1. rhombohedral Ca2Pt3O8 (#166), Vac_Ca^× center, 26-atom cell: DFT-PBE calculated widest gap in the density of states around EF 0.919 eV, calculated HOMO-LUMO energy gap ΔEHL 0.000 eV
2. monoclinic MgCd2ZnS4 (#6), S_i^× center, under -1.2% of biaxial strain in the (001) plane ({10-10} on the underlying hexagonal axes), 32-atom cell: PBE+D3(BJ) calculated widest gap in the density of states around EF 1.763 eV, calculated HOMO-LUMO energy gap ΔEHL 1.763 eV
3. MoSi2-type FeAl2 (I4/mmm): B3LYP calculated widest gap in the density of states around EF 1.421 eV, calculated HOMO-LUMO energy gap ΔEHL 1.421 eV
4. Ge3Si (Cm): mBJ calculated widest gap in the density of states around EF 1.015 eV, calculated HOMO-LUMO energy gap ΔEHL 1.015 eV
5. orthorhombic HZO (HfZrO4) (#59), Y_Zr center, 1 in 8: DFT-PBEsol calculated widest gap in the density of states around EF 4.197 eV, calculated HOMO-LUMO energy gap ΔEHL 0.000 eV
6. rhombohedral KInS2 (#166), In_K^× center, 28-atom cell: DFT-r2SCAN calculated widest gap in the density of states around EF 1.875 eV, calculated HOMO-LUMO energy gap ΔEHL 1.875 eV
7. β-magnesium pyrophosphate (#12), Ge_P center, 25% Ge: revPBE+D3 calculated widest gap in the density of states around EF 4.916 eV, calculated HOMO-LUMO energy gap ΔEHL 0.038 eV
8. zinc-blende cadmium oxide, Vac_O^× center, 32-atom cell: DFT-PBE calculated widest gap in the density of states around EF 1.004 eV, calculated HOMO-LUMO energy gap ΔEHL 1.004 eV [experimental value: undoped CdO (rock-salt, Fm-3m): band gap = 0.8 eV (298 K, indirect)]
9. orthorhombic WMoSe4 (#59), W_Mo^× center, 24-atom cell: rev-vdW-DF2 calculated widest gap in the density of states around EF 0.870 eV, calculated HOMO-LUMO energy gap ΔEHL 0.870 eV [experimental value: Mo0.5W0.5Se2 (monolayer, P63/mmc): optical gap = 1.65 eV (monolayer, 12 K, photoluminescence)]
10. ScAl2Ga3As6 (P31m), Mg substituting for Al, 1 in 6: DFT-PBEsol calculated widest gap in the density of states around EF 0.784 eV, calculated HOMO-LUMO energy gap ΔEHL 0.000 eV
11. rhombohedral NaLiNb2O6 (#146): DFT-PBE calculated widest gap in the density of states around EF 3.158 eV, calculated HOMO-LUMO energy gap ΔEHL 3.158 eV
12. rhombohedral alumina (Al2O3) (#160): HSE06@PBE calculated widest gap in the density of states around EF 6.071 eV, calculated HOMO-LUMO energy gap ΔEHL 6.071 eV [experimental value: Al2O3 (α (corundum), R-3c): band gap = 9.0 eV (approximate value)]
13. trigonal Cd4S3Se (#156): DFT-PBEsol calculated widest gap in the density of states around EF 0.668 eV, calculated HOMO-LUMO energy gap ΔEHL 0.668 eV
14. hexagonal La3AgSiS7 (#173), Ar_i^× center, 24-atom cell: r²SCAN+rVV10 calculated widest gap in the density of states around EF 2.302 eV, calculated HOMO-LUMO energy gap ΔEHL 2.302 eV
15. cubic strontium titanate (#221), Ti_Sr^× center, 40-atom cell: DFT-PBE calculated widest gap in the density of states around EF 1.661 eV, calculated HOMO-LUMO energy gap ΔEHL 0.000 eV [experimental value: undoped SrTiO3 (perovskite, Pm-3m): band gap = 3.25 eV (ellipsometry)]
16. monoclinic InAl5As6 (#8): DFT-HSE06 calculated widest gap in the density of states around EF 2.336 eV, calculated HOMO-LUMO energy gap ΔEHL 2.336 eV
17. indium phosphide (InP), H_i^× center, 32-atom cell: PBE+D3(BJ) calculated widest gap in the density of states around EF 0.482 eV, calculated HOMO-LUMO energy gap ΔEHL 0.000 eV [experimental value: undoped InP (F-43m): band gap = 1.34 eV (298 K)]
18. monoclinic Mg3Zn4O7 (#8), N_O center (site 1 of 7), 7.14% N: HSEsol (remark: doubtful) calculated widest gap in the density of states around EF 1.561 eV
19. cubic BAs (F-43m): optB86b-vdW (remark: doubtful: the k-points may have missed a band edge, or a crossing of bands) calculated widest gap in the density of states around EF 1.280 eV, calculated HOMO-LUMO energy gap ΔEHL 1.280 eV [experimental value: band gap = 1.82 eV (zincblende)]
20. orthorhombic calcium iodide (CaI2) (#58), Ca_i^× center, 24-atom cell: DFT-PBEsol calculated widest gap in the density of states around EF 3.301 eV, calculated HOMO-LUMO energy gap ΔEHL 0.000 eV [experimental value: undoped CaI2 (P-3m1): band gap = 6.0 eV]
21. tetragonal SrAgSF (#129): DFT (LDA) calculated widest gap in the density of states around EF 1.108 eV, calculated HOMO-LUMO energy gap ΔEHL 1.108 eV
22. orthorhombic Na2ZnBr4 (#62), Vac_Br^× center (site 1 of 3), 28-atom cell: HSE06@PBE calculated widest gap in the density of states around EF 2.745 eV, calculated HOMO-LUMO energy gap ΔEHL 1.229 eV, net μ_spin per cell 1 Bohr magnetons, maximum atom-resolved spin moment 0.285 Bohr magnetons
23. silicon (Si), Bi_Si center, 1 in 54: TPSS calculated widest gap in the density of states around EF 0.553 eV, calculated HOMO-LUMO energy gap ΔEHL 0.000 eV [experimental value: undoped Si (diamond structure, Fd-3m): band gap = 1.1 eV (0 K)]
24. trigonal MgZnO2 (#156), Vac_O^× center (next to 1 Mg and 3 Zn), 36-atom cell: HSEsol calculated widest gap in the density of states around EF 3.099 eV, calculated HOMO-LUMO energy gap ΔEHL 3.099 eV [experimental value: Mg0.5Zn0.5O (alloy): band gap = 4.5 eV (film, metastable solid solution)]
25. Mg3CdO4 (P4/mmm), Cl substituting for O (site 2 of 3), under -1% of biaxial strain in the (001) plane, 1 in 16: mBJ calculated widest gap in the density of states around EF 2.326 eV, calculated HOMO-LUMO energy gap ΔEHL 0.000 eV
26. orthorhombic zinc diselenite (ZnSe2O5) (#60): HSEsol calculated widest gap in the density of states around EF 4.233 eV, calculated HOMO-LUMO energy gap ΔEHL 4.233 eV
27. 4H-silicon carbide, N_C center (site 2 of 2), 2.78% N: DFT-PBE calculated widest gap in the density of states around EF 2.114 eV, calculated HOMO-LUMO energy gap ΔEHL 0.000 eV [experimental value: undoped SiC (4H polytype, P63mc): band gap = 3.26 eV]
28. trigonal InGaAl2N4 (#156), Zn_Ga center, 1 in 4: HSEsol calculated widest gap in the density of states around EF 2.091 eV, calculated HOMO-LUMO energy gap ΔEHL 0.000 eV
29. Hg3SeTe2 (P3m1), neutral Te vacancy (site 1 of 2), 24-atom cell: B3LYP (remark: doubtful: the k-mesh, or the interpolation on it, may be too coarse) calculated widest gap in the density of states around EF 0.764 eV, calculated HOMO-LUMO energy gap ΔEHL 0.764 eV
30. Zr2Fe2AsI (R3m), Ge substituting for As, 1 in 4: DFT-PBE calculated widest gap in the density of states around EF 0.560 eV, calculated HOMO-LUMO energy gap ΔEHL 0.000 eV
31. cubic Cd4Se3S (#215): PW91 calculated widest gap in the density of states around EF 0.780 eV, calculated HOMO-LUMO energy gap ΔEHL 0.780 eV
32. monoclinic In3Al3P4As2 (#8): PBE0@PBE calculated widest gap in the density of states around EF 2.981 eV, calculated HOMO-LUMO energy gap ΔEHL 2.981 eV